## ZrRhPtAu (space group Pmmm)
DFT (r2SCAN) results
density: 14.86 g/cm³
mean distance to the nearest neighbour: 2.794 Å
lattice constant a: 3.845 Å
lattice constant b: 4.056 Å
lattice constant c: 4.200 Å
mean distance from the Zr site to its 12 nearest neighbours: 2.854 Å

## MgCd2HgSe4 (space group I-42m)
DFT (r2SCAN) results
density: 5.609 g/cm³
mean distance to the nearest neighbour: 2.608 Å
lattice constant a: 6.089 Å
lattice constant c: 12.23 Å
mean distance from the Se site to its 4 nearest neighbours: 2.641 Å

## ZnWO4 (space group I4_1/a)
DFT (r2SCAN) results
density: 7.770 g/cm³
mean distance to the nearest neighbour: 1.840 Å
lattice constant a: 4.814 Å
mean distance from Zn to its 8 nearest neighbours: 2.306 Å
experiment: ZnWO4 (P2/c): density 7.87 g/cm³

## EuAuGe (space group P-6m2)
DFT (PBEsol) results
density: 10.75 g/cm³
mean distance to the nearest neighbour: 2.801 Å
lattice constant a: 4.513 Å
lattice constant c: 3.693 Å
mean distance from the Eu site to its 12 nearest neighbours: 3.193 Å

## MnIrPtAl (space group F-43m)
DFT (r2SCAN) results
density: 13.75 g/cm³
mean distance to the nearest neighbour: 2.640 Å
lattice constant a: 6.097 Å
mean distance from the Ir site to its 8 nearest neighbours: 2.640 Å

## RuSi (space group Pnma)
DFT (r2SCAN) results
density: 7.986 g/cm³
mean distance to the nearest neighbour: 2.436 Å
lattice constant a: 5.732 Å
lattice constant b: 2.964 Å
lattice constant c: 6.323 Å
mean distance from the Ru site to its 10 nearest neighbours: 2.641 Å
experiment: RuSi (cubic): density 8.246 g/cm³

## Al3NPSb (space group P3m1)
DFT (PBEsol) results
density: 3.655 g/cm³
mean distance to the nearest neighbour: 2.191 Å
lattice constant a: 3.653 Å
lattice constant c: 9.738 Å
mean distance from the Al site to its first shell of neighbours: 2.297 Å

## Cs2SrSn2SeS3 (space group Cm)
hybrid DFT (HSE06) results
density: 4.197 g/cm³
mean distance to the nearest neighbour: 2.819 Å
lattice constant a: 18.39 Å
lattice constant b: 4.198 Å
lattice constant c: 8.857 Å
β of the conventional cell: 117.6 °

## MgCd2Zn (space group Fm-3m)
DFT (PBEsol) results
density: 6.850 g/cm³
mean distance to the nearest neighbour: 2.915 Å
lattice constant a: 6.731 Å
mean distance from the Cd site to its 8 nearest neighbours: 2.915 Å

## ScGaN2 (space group P4/nmm)
DFT (r2SCAN) results
density: 5.614 g/cm³
mean distance to the nearest neighbour: 2.064 Å
lattice constant a: 3.142 Å
lattice constant c: 8.549 Å
mean distance from the Ga site to its 6 nearest neighbours: 2.167 Å

## LaPtNiGa (space group R3m)
DFT (r2SCAN) results
density: 9.720 g/cm³
mean distance to the nearest neighbour: 2.626 Å
lattice constant a: 4.271 Å
lattice constant c: 15.00 Å
mean distance from the Ga site to its 6 nearest neighbours: 2.522 Å

## Sr2PbO4-type Cd2SnO4
DFT (r2SCAN) results
density: 7.621 g/cm³
mean distance to the nearest neighbour: 2.129 Å
lattice constant a: 5.587 Å
lattice constant b: 9.934 Å
lattice constant c: 3.200 Å
mean distance from Cd to its 7 nearest neighbours: 2.434 Å
experiment: a = 5.546, b = 9.888, c = 3.193 Å (diffraction, on the paper's own axes)

## InAl5N6 (space group P31m)
DFT (r2SCAN) results
density: 4.149 g/cm³
mean distance to the nearest neighbour: 1.904 Å
lattice constant a: 5.498 Å
lattice constant c: 5.101 Å
mean distance from the In site to its 4 nearest neighbours: 2.144 Å

## B20 RuGe (space group P2_13), [110] axis strained uniaxially by +1%
DFT (r2SCAN) results
density: 10.04 g/cm³
mean distance to the nearest neighbour: 2.450 Å
shortest distance from Ru to its first shell of neighbours: 2.445 Å
longest distance from Ru to its first shell of neighbours: 2.993 Å
mean transverse strain: -0.276 %

## BaSr2SnC (space group P4/mmm)
DFT (r2SCAN) results
density: 4.626 g/cm³
mean distance to the nearest neighbour: 2.896 Å
lattice constant a: 5.573 Å
lattice constant c: 5.123 Å
mean distance from the C site to its 6 nearest neighbours: 2.712 Å

## TiZr3Nb2N6 (space group P-6m2)
DFT (r2SCAN) results
density: 7.355 g/cm³
mean distance to the nearest neighbour: 2.214 Å
lattice constant a: 3.064 Å
lattice constant c: 16.42 Å
mean distance from the Ti site to its 6 nearest neighbours: 2.170 Å